First-principles data

1. A15 trichromium silicide: MS2 calculated band gap Eg 0.0 eV [measured: band gap 0 eV (A15, metallic, no gap)]
2. boron carbide (Cm): r²SCAN0 calculated band gap Eg 4.7 eV [measured: B4C (rhombohedral, R-3m): band gap 2.1 eV (298 K, listed as direct)]
3. B1 cerium nitride: hybrid DFT (HSE06) calculated band gap Eg 0.0 eV [measured: band gap 0 eV (a metal, no gap)]
4. chalcopyrite AgInS2 (I-42d): B3LYP calculated band gap Eg 1.7 eV [measured: band gap 1.9 eV (chalcopyrite)]
5. Ca2Ge (Pnma): B3LYP calculated band gap Eg 1.4 eV
6. beta-strontium cyanamide, r²SCAN-relaxed geometry: G₀W₀@r²SCAN calculated band gap Eg 5.5 eV
7. rhombohedral cesium germanium bromide: revTPSS calculated band gap Eg 1.4 eV
8. CsCuS6 (P-1), after r2SCAN+rVV10 structural relaxation: an optimally tuned hybrid with spin-orbit coupling calculated band gap Eg 2.4 eV [measured: band gap 2.2 eV]
9. ZnTa2O6 (P42/mnm): HSEsol calculated band gap Eg 4.5 eV [measured: ZnTa2O6 (Pbcn): band gap 4.36 eV]
10. manganese phosphorus triselenide (R-3), after r2SCAN+rVV10 structural relaxation: B3LYP calculated band gap Eg 2.7 eV [measured: optical gap 2.5 eV]
11. α-niobium dioxide (I41/a): hybrid DFT (HSE06) calculated band gap Eg 1.5 eV [measured: band gap 0.88 eV]
12. scheelite-type zirconium germanate: r²SCANh calculated band gap Eg 5.6 eV
13. zinc-blende boron antimonide, r²SCAN-relaxed geometry: evGW0 calculated band gap Eg 1.4 eV
14. rock-salt rubidium fluoride (Fm-3m), r²SCAN-relaxed geometry: G₀W₀@r²SCAN calculated band gap Eg 9.9 eV [measured: band gap 10.5 eV (rocksalt, 80 K, direct, Γ15(3/2)-Γ1 interband threshold, optical absorption)]
15. PbFeO(BO3) (Pnma): MS2 calculated band gap Eg 1.6 eV
16. La3LuSe6 (Pnnm), after r2SCAN+rVV10 structural relaxation: r²SCAN0 calculated band gap Eg 1.9 eV [measured: band gap 1.26 eV (powder, diffuse reflectance)]
17. cesium triborate (P212121), r²SCAN-relaxed geometry: G₀W₀@r²SCAN calculated band gap Eg 8.8 eV [measured: optical gap 7.42 eV (absorption edge)]
18. chalcopyrite zinc tin arsenide: HSE06, corrected for spin-orbit coupling calculated band gap Eg 0.6 eV [measured: band gap 0.7 eV]
19. pyrite-type RuS2 (Pa-3), on the r2SCAN structure: HSE06 with spin-orbit coupling calculated band gap Eg 1.7 eV [measured: band gap 1.4 eV]
20. orthorhombic tin monosulfide (Pnma): B3LYP calculated band gap Eg 2.5 eV [measured: band gap 1.1 eV (herzenbergite, indirect)]
21. Cd4As2Br3 (Pa-3): rVV10 calculated band gap Eg 0.7 eV
22. strontiofluorite (strontium fluoride), r²SCAN-relaxed geometry: evGW0 calculated band gap Eg 11.6 eV
23. Rb3Sb2Br9 (P-3m1): hybrid DFT (HSE06) calculated band gap Eg 2.5 eV [measured: optical gap 2.48 eV]
24. cubic zirconium tungstate (P213): B3LYP calculated band gap Eg 5.5 eV [measured: band gap 4.0 eV]
25. Ti3O5(OH)2 (C2/m): hybrid DFT (HSE06) calculated band gap Eg 4.9 eV [measured: Ti3O5(OH)2 (layered trititanate, C2/m): band gap 3.65 eV (nanostructure, UV-vis diffuse reflectance)]
26. cubic yttrium oxide (Ia-3), r²SCAN-relaxed geometry: r²SCAN0 calculated band gap Eg 6.7 eV [measured: band gap 5.8 eV]
27. cubic sodium chlorate: PBE0 calculated band gap Eg 8.4 eV
28. monoclinic copper germanium sulfide, r²SCAN-relaxed geometry: B3LYP calculated band gap Eg 1.4 eV [measured: band gap 1.65 eV (powder, 295 K, quantum-efficiency edge)]
29. aluminum antimonide (F-43m), after r2SCAN+rVV10 structural relaxation: hybrid DFT (HSE06) calculated band gap Eg 1.8 eV [measured: band gap 1.63 eV (300 K, bulk)]
30. tetragonal bismuth oxybromide (P4/nmm), after r2SCAN+rVV10 structural relaxation: HSE06 with spin-orbit coupling calculated band gap Eg 2.7 eV [measured: band gap 2.8 eV (matlockite (PbFCl type), approximate)]
31. monoclinic tungsten trioxide (P21/c): PBE0 calculated band gap Eg 3.4 eV [measured: band gap 2.75 eV]
32. tetragonal CsAuCl3 perovskite (I4/mmm), on the r2SCAN+rVV10 structure: B3LYP calculated band gap Eg 1.3 eV